Crystal & Space group & System & observed & Functional & Remark & Result \\
\hline
Ge$_{2}$N$_{2}$O & #36 & +1% uniaxial strain along [010] & - & LDA & - & total energy per atom referenced to zero strain 0.657 meV/atom; axial stress under uniaxial loading (tensile positive) 1.611 GPa \\
CuIrCoSn & #216 & - & - & LDA & - & average DOS within approximately ±0.2 eV of the Fermi level 0.643 states/eV per atom; average band velocity magnitude at E$_{F}$ 3.470 10⁵ m/s \\
W3MoGe2Si6 & Pm & +3% uniaxial strain along [010], other dimensions held & - & AM05 & - & calculated band gap 0.00 eV \\
Zn2Pb2As3P & C2 & - & - & AM05 & - & average DOS within approximately ±0.2 eV of the Fermi level 0.050 states/eV per atom \\
Al$_{6}$NP$_{4}$As & #156 & - & - & GGA-PBEsol & - & c$_{33}$ 189.2 GPa; c$_{44}$ 38.23 GPa; Poisson's ratio (Hill) 0.320; empirically estimated Vickers hardness 5.596 GPa; polycrystalline longitudinal elastic wave velocity v$_{l}$ 7.172 km/s; shear sound speed (polycrystalline) 3.693 km/s \\
La2AsN & Imma & - & - & r²SCAN & - & crystal density 6.306 g/cm³; mean distance to the closest neighbouring atom 2.819 Å; unit-cell edge length a 8.148 Å; lattice constant b 11.55 Å; unit cell dimension c 8.212 Å \\
Mn$_{4}$AlC$_{2}$As & #187 & spins ferromagnetic & - & HSE & doubtful & lowest ω$_{opt}$(Γ) (< 0 if imaginary) 72.70 cm^-1 \\
Ca3MgZn2N2As2 & Pm & - & - & r²SCAN & - & formation energy per atom -0.91 eV atom⁻¹ \\
C$_{38}$H$_{22}$ & #14 & at 0.5 GPa & - & r²SCAN+D3(BJ) & doubtful: two programs disagree under rVV10 & (V − V$_{0}$)/V$_{0}$ -4.043 % \\
Hf$_{2}$Fe$_{2}$Ir$_{2}$AlGa & #115 & - & - & GGA-PBEsol & - & formation energy per atom -0.70 eV atom⁻¹ \\
CaZn5As4 & P-3m1 & - & - & GGA-PBEsol & - & volume per atom 19.2 Å³/atom \\
CuAuNiSn2 & P3m1 & - & - & RPA@r²SCAN & - & formation energy per atom -0.11 eV atom⁻¹ \\
ZnGeIn$_{2}$O$_{5}$ & #156 & - & - & TASK & - & electron effective mass m* 0.28 m0 \\
TaSiC$_{2}$ & #25 & - & - & LAK & - & calculated band gap 0.00 eV \\
Sc2SiSe & R-3m & - & - & TM & - & formation energy per atom -1.23 eV atom⁻¹ \\
BaTa$_{2}$S$_{6}$ & #12 & - & - & HSE & - & calculated min. direct gap 2.173 eV; hole conductivity effective mass (directional harmonic mean) 0.592 m0 \\
MgAgHg$_{2}$Te$_{4}$ & #40 & - & - & HSE & - & volume per atom 33.9 Å³/atom \\
MnFe$_{3}$Se$_{4}$ & #111 & - & - & SevenNet-0 (machine-learned potential) & - & volume per atom 19.0 Å³/atom \\
Au$_{3}$TaSe$_{4}$ & #46 & - & - & PET-OMat-S (machine-learned potential) & - & formation energy per atom -0.18 eV atom⁻¹ \\
Mg3Sc2Co2 & C2/m & - & - & vdW-DF2 & - & volume per atom 19.0 Å³/atom \\
C16H4Cl4N4 & P-1 & -0.5% biaxial strain in the (010) plane & - & HSE06+D3(BJ) & doubtful & hole conductivity effective mass (directional harmonic mean) 1.537 m0 \\
Fe$_{5}$Si & #189 & - & - & r²SCAN & - & net spin moment 2.13 μB per atom \\
KAcCl$_{4}$ & #74 & - & - & r²SCAN & - & calculated band gap 5.18 eV \\
KLiCrO$_{4}$ & #82 & - & KLiCrO4 (Pna21): volume 15.01 Å³/atom (diffraction) & HSE & - & volume per atom 17.7 Å³/atom \\